Calculated properties

At the HISS level, BeHg5Se4Te2 (P3m1) shows a theoretical minimum direct band gap of 0.195 eV.
According to DFT-LDA, NaLi2AgI4 (I-42m) has a theoretical minimum direct band gap of 2.992 eV.
At the HSE level, K2PdSe2 (Immm) shows a theoretical minimum direct band gap of 2.344 eV.
According to r²SCAN, MgIn2SeS3 (P1) (+3.6% uniaxial strain along [100]) has a theoretical minimum direct band gap of 2.201 eV.
According to B1WC, MgZn2O3 (I4/mmm) (-0.8% biaxial strain in the (001) plane) has a theoretical minimum direct band gap of 4.204 eV. Experiment gives MgZn2O3 (alloy, P63mc) a band gap of 3.99 eV (film, optical transmission).
According to GGA-PBEsol, Rb2LuBiS4 (P2/m) (at 4 GPa) has a theoretical minimum direct band gap of 2.332 eV.
At the LC-ωPBE level, CaPbTi2O6 (Pmm2) shows a theoretical minimum direct band gap of 9.473 eV.
According to r2SCAN+D3(BJ), CdGa2SiO6 (P-3m1) has a theoretical minimum direct band gap of 1.107 eV.